## Y2Si2O7 [P21/m]
DD-r2SCANH results
calculated widest DOS gap near the Fermi level E$_{F}$: 8.861 eV
calculated electronic gap between occupied and empty levels: 8.861 eV

## B$_{3}$Si [Imma], Co$_{\mathrm{B}}$ center (site 4 of 4), 1-in-48 replacement
r2SCAN results
remark: doubtful: the cell isn't fully relaxed
calculated widest DOS gap near the Fermi level E$_{F}$: 0.946 eV
calculated electronic gap between occupied and empty levels: 0.946 eV
lab value: undoped B3Si (Imma): band gap = 2.0 eV (diffuse reflectance)

## Fr2RbSb [P63/mmc], P substituting for Sb, 1 in 8
HSE06 results
calculated widest DOS gap near the Fermi level E$_{F}$: 0.254 eV
calculated electronic gap between occupied and empty levels: 0.254 eV

## α-zinc phosphide, Sb$_{\mathrm{P}}$ center (site 1 of 3), 1-in-16 replacement
HSE06 results
calculated widest DOS gap near the Fermi level E$_{F}$: 1.027 eV
calculated electronic gap between occupied and empty levels: 1.027 eV
lab value: undoped Zn3P2 (P42/nmc): band gap = 1.5 eV

## Sc2GaAlN4 [Cm], Si substituting for Al, 1 in 4
r2SCAN0 results
calculated widest DOS gap near the Fermi level E$_{F}$: 2.248 eV
total spin magnetic moment of the cell: 1 Bohr magnetons
largest local magnetic moment (spin contribution): 0.085 Bohr magnetons

## Mg$_{2}$Cd$_{3}$HgS$_{6}$ [Cm]
DSH results
calculated widest DOS gap near the Fermi level E$_{F}$: 2.965 eV
calculated electronic gap between occupied and empty levels: 2.965 eV

## magnesium selenide [Pmmn]
TM results
calculated widest DOS gap near the Fermi level E$_{F}$: 2.821 eV
calculated electronic gap between occupied and empty levels: 2.821 eV
lab value: MgSe (zinc blende, F-43m): band gap = 4.05 eV (300 K)

## CsMg2Cd2As3 [P4mm], neutral Cd vacancy, 32-atom cell
MS1 results
calculated widest DOS gap near the Fermi level E$_{F}$: 1.216 eV
calculated electronic gap between occupied and empty levels: 0.000 eV

## Ba$_{4}$PBiO [I4mm], Bi$_{\mathrm{P}}$[0] center, 35-atom supercell
DD-RSH-CAM results
calculated widest DOS gap near the Fermi level E$_{F}$: 1.249 eV
calculated electronic gap between occupied and empty levels: 1.249 eV

## orthorhombic LaGaO3 [Pnma], Sc substituting for La, 1 in 8
HSE06 results
calculated widest DOS gap near the Fermi level E$_{F}$: 5.410 eV
calculated electronic gap between occupied and empty levels: 5.410 eV
lab value: undoped LaGaO3 (orthorhombic perovskite, Pnma): band gap = 4.4 eV

## Ac2CoSnO6 [C2/m], Cu substituting for Co, 1 in 4
r2SCAN+rVV10 results
remark: not the ground state
calculated widest DOS gap near the Fermi level E$_{F}$: 1.105 eV
calculated electronic gap between occupied and empty levels: 0.318 eV

## α-nickel molybdate [C2/m]
HSE12 results
calculated widest DOS gap near the Fermi level E$_{F}$: 4.821 eV
calculated electronic gap between occupied and empty levels: 4.821 eV
largest local magnetic moment (spin contribution): 1.771 Bohr magnetons
lab value: band gap = 2.2 eV, ordered moment = 1.62 μB (for Ni, 1.5 K, neutron powder diffraction)